ordered In0.5Ga0.5P0.625As0.375 (#8) (+1.6% uniaxial strain parallel to [010]) was studied in SevenNet-l3i5 (machine-learned potential), where its mean atomic volume equals 24.8 Å3/atom.

Co6ZrSiGe5 (P6mm) (at 5 GPa) was studied in GGA-PBE, where its mean atomic volume equals 12.8 Å3/atom.

BiSb7Te12 (#160) (ε_biax = +2% in the (0001) plane) was studied in PBE+D3(BJ), where its mean atomic volume equals 32.3 Å3/atom.

ordered Cd0.25Zn0.75Se (#8) (under an applied pressure of 12 GPa) was studied in LDA, where its mean atomic volume equals 20.2 Å3/atom.

Ti2HfCN2 (#139) (-1.5% uniaxial strain parallel to [001]) was studied in GGA-PBEsol, where its mean atomic volume equals 10.3 Å3/atom.

Within SevenNet-0 (machine-learned potential), the vanadium aluminum sulfide V4AlS8 (#216) is found to have a mean atomic volume of 17.6 Å3/atom.

intermetallic NaYPd10 (#191) was studied in SevenNet-l3i5 (machine-learned potential), where its mean atomic volume equals 18.4 Å3/atom.

Within SevenNet-l3i5 (machine-learned potential), the tantalum tungsten nitride Ta3WN4 (#44) is found to have a mean atomic volume of 10.8 Å3/atom.

Within PET-OMat-S+D3(BJ) (machine-learned potential), ordered AlAs0.25Sb0.75 (#160) (ε_biax = +2% in the (0001) plane) is found to have a mean atomic volume of 28.3 Å3/atom.

In2GaAlO6 (R3) (-0.8% biaxial strain in the (0001) plane) was studied in MACE-MPA-0 (machine-learned potential), where its mean atomic volume equals 11.1 Å3/atom.

anatase TiO2 (I41/amd) (+2% biaxial strain in the (001) plane) was studied in GGA-PBEsol, where its mean atomic volume equals 11.5 Å3/atom. When unstrained TiO2 (I41/amd) is measured, the volume is 11.17 Å³/atom (diffraction).

Within PET-OMAD-S (machine-learned potential), ZrWGeSi3 (#38) is found to have a mean atomic volume of 15.0 Å3/atom.

Within GGA-PBEsol, Sr2SbNbO6 (#25) is found to have a mean atomic volume of 15.9 Å3/atom.

rhombohedral Bi (#166) was studied in GGA-PBE, where its mean atomic volume equals 36.8 Å3/atom. Measurements on it find a volume of 35.07 Å³/atom (78 K, diffraction).

Within vdW-DF-C09, ordered Mg0.5Zn0.5Te (#166) is found to have a mean atomic volume of 24.6 Å3/atom.

Within GGA-PBE, TaSiC2 (P63mc) is found to have a mean atomic volume of 12.4 Å3/atom.

Within PET-OMat-S+D3(BJ) (machine-learned potential), Sn2S3Se (P3m1) is found to have a mean atomic volume of 23.4 Å3/atom.

the scandium tantalum oxide ScTaO4 (#2) (+1.5% uniaxial strain parallel to [100]) was studied in GGA-PBEsol, where its mean atomic volume equals 10.9 Å3/atom.

Within GGA-PBE, layered LiCoO2 (#166) is found to have a mean atomic volume of 8.3 Å3/atom. In the lab, it shows a volume of 8.06 Å³/atom (diffraction).

NiCO3 (R-3c) was studied in MACE-MPA-0 (machine-learned potential) (remark: not the ground state), where its mean atomic volume equals 9.2 Å3/atom. When it is measured, the volume is 8.98 Å³/atom (diffraction).

SiO2 (#92) (under an applied pressure of 4 GPa) was studied in BKS (force field), where its mean atomic volume equals 11.8 Å3/atom. As measured, SiO2 (P41212) at ambient pressure has a volume of 14.11 Å³/atom (10 K, diffraction).

intermetallic LaLi2In (#225) was studied in r²SCAN, where its mean atomic volume equals 22.6 Å3/atom.

Within LDA, CdZnS2 (P3m1) is found to have a mean atomic volume of 21.6 Å3/atom.

Within GGA-PBE, CdSiNSb (#156) (under an applied pressure of 0.5 GPa) is found to have a mean atomic volume of 21.6 Å3/atom.